r²SCAN+rVV10 gives a nanosheet of litharge (PbO) (N = 5 layers) a calculated minimum vertical band gap of 2.299 eV. Experimentally, bulk PbO (P4/nmm) has a smallest direct gap of 2.84 eV (300 K, optical absorption). HSE06@PBE gives the (010) surface of SnSiO4 (space group Cmmm) (6.4 Å film) a calculated minimum vertical band gap of 3.541 eV. DFT (PBEsol) predicts that the (100) surface of CsTlP2S6 (space group Imm2) (10.6 Å film) has a calculated minimum vertical band gap of 1.643 eV. DFT (PBE) gives the (11-20) surface of Na3Cl2Br (space group P-6m2) (4.0 Å film) a calculated minimum vertical band gap of 4.881 eV.